First-principles data

Q: What does r²SCAN give for O incorporated on the N sublattice (O$_\text{N}$) (next to 1 Al, 4 Sc and 1 Y) in YSc$_2$AlN$_4$ (Cm) (substituted fraction x = 1/16)?
A: The unit cell dimension a is 10.52 angstrom, the b lattice parameter is 3.160 angstrom, the unit-cell edge length c is 5.622 angstrom, the mean dopant–neighbour distance over the 6 closest atoms is 2.315 angstrom and the relative change in volume per atom is -0.662 %.

Task: estimate the GGA-PBE result for B27 FeB(001) surface (t$_{film}$ = 4.0 Å).
Answer: electronic DOS in a window of about ±0.2 eV centered on the Fermi energy 0.375 states/eV per atom, spin polarization around the Fermi energy -40.75 % and maximum local spin moment 2.337 Bohr magnetons

Task: estimate the LDA result for Sn$_3$Ge$_5$ (P$\bar{4}$3m).
Answer: electronic DOS in a window of about ±0.4 eV centered on the Fermi energy 0.053 states/eV per atom and ΔH$_{mix}$ from the Fd$\bar{3}$m end members Ge and Sn 52.59 meV atom⁻¹

Task: estimate the rev-vdW-DF2 result for a neutral C vacancy (V$_\text{C}$) in 3R graphite (C) (-0.75% biaxial strain in the (0001) plane, 32-atom supercell) (remark: doubtful).
Answer: total spin moment m$_s$ of the cell 0.445 Bohr magnetons and maximum local spin moment 0.089 Bohr magnetons

Task: estimate the HSE06@PBE result for Ge$_2$N$_2$O (Imm2).
Answer: calculated energy band gap 3.72 eV

Task: estimate the LDA result for a (0001) film of Li (about 10 Å thick, with Sc for the outermost Li).
Answer: vacuum work function 3.86 eV

Task: estimate the GGA-PBEsol result for Cd incorporated on the Al sublattice (Cd$_\text{Al}$) in Ge$_2$SbAlTe$_5$ (P3m1) (substituted fraction x = 1/4) (remark: doubtful: it includes the strain energy of another functional's geometry).
Answer: ΔE$_{sub}$ 0.50 eV

Q: What does GGA-PBE give for Ni$_2$GeSi (P2$_1$/m) (remark: doubtful: it includes the strain energy of another functional's geometry)?
A: The formation energy per atom is -0.39 eV per atom.

Q: What does LDA give for SnSi$_5$C$_6$(10$\bar{1}$0) surface (P31m) (t$_{film}$ = 14.3 Å)?
A: The E$_{surf}$ is 2.83 J m-2.

Q: What does rSCAN give for a 2D slab of In$_2$SeS (P$\bar{3}$m1) (2-layer slab)?
A: The ionization potential is 6.27 eV.

Q: What does PET-OMat-S+D3(BJ) (machine-learned potential) give for Bi$_2$InSbTe$_6$ (Cm)?
A: The lowest optical phonon frequency at Γ (imaginary shown as negative) is 33.93 cm⁻¹.

Task: estimate the GGA-PBE result for VTaC$_2$(10$\bar{1}$0) surface (R$\bar{3}$m) (t$_{film}$ = 5.3 Å).
Answer: E$_{surf}$ 3.21 J m-2

Task: estimate the PBE+D3(BJ) result for a sheet of Bi2Sb2SeTe5 (Cm) (2 layers).
Answer: nearest-neighbor distance averaged over all atoms 3.030 angstrom, thickness between the outermost atoms 17.50 angstrom and average interlayer spacing 10.03 angstrom

Task: estimate the PET-MAD-S 1.6 (machine-learned potential) result for Li5CdAg6Sn4 (Fmm2).
Answer: polycrystalline shear modulus in the Voigt-Reuss-Hill approximation 20.12 GPa, Hill-averaged Young's modulus 53.69 GPa and highest Γ-point phonon frequency of the simulation cell 333.2 cm⁻¹

Task: estimate the GGA-PBEsol result for the point defect V_Li⁰ in orthorhombic lithium tetrabromoaluminate (LiAlBr4) (Cmmm) (48-atom cell).
Answer: mean outward NN displacement Δr around the defect -0.052 angstrom and largest displacement of a host atom 0.124 angstrom

Q: What does vdW-DF-cx give for a neutral Ge vacancy (V$_\text{Ge}$) (site 2 of 4) in SiGe (P1) (supercell size: 32 atoms, chemical potential limit: Ge-rich) (remark: doubtful: it includes the strain energy of another functional's geometry)?
A: The energy of formation is 2.83 eV.

Q: What does PET-OMat-S (machine-learned potential) give for the (11-20) surface of Sn2SiC (R3m) (7.7 Å film)?
A: The E$_{surf}$ is 0.53 J m-2.

Task: estimate the GGA-PBE result for Ti$_3$W (Fm$\bar{3}$m) (remark: doubtful: it includes the strain energy of another functional's geometry).
Answer: ΔH$_{mix}$ from the Im$\bar{3}$m end members W and Ti -23.86 meV atom⁻¹

Task: estimate the GGA-PBEsol result for NaLiNb2O6 (C2/c).
Answer: ε$_∞$ (isotropic average) 3.961 and direction-averaged n(0) 1.990

Task: estimate the WC result for Tl$_3$AsSe$_3$(11$\bar{2}$0) surface (R3m) (t$_{film}$ = 9.8 Å).
Answer: electron affinity 3.50 eV

Q: What does HSE give for Nb incorporated on the Mo sublattice (Nb$_\text{Mo}$) (next to 6 Se) in Mo$_2$SSe$_3$ (P3m1) (25% Nb substitution) (remark: doubtful: the moment doesn't fit the electron count, so bands are partly filled on this k-mesh)?
A: The calculated electronic gap between occupied and empty levels is 0.000 eV, the total spin moment m$_s$ of the cell is 0.517 Bohr magnetons and the maximum local spin moment is 0.428 Bohr magnetons.

Task: estimate the rev-vdW-DF2 result for a 2D slab of Ge$_2$SeTe (P2$_1$/m) (1L nanosheet).
Answer: formation energy per atom -0.09 eV per atom

Q: What does r²SCAN give for Nb$_2$Cr$_2$CN(110) surface (P4mm) (t$_{film}$ = 6.4 Å)?
A: The vacuum work function is 3.99 eV.

Q: What does HSE give for Pb2SeTe (R-3m)?
A: The calculated energy band gap is 0.87 eV.
Experiment gives PbSe0.5Te0.5 (alloy, Fm-3m) a band gap of 0.3 eV (300 K, optical gap).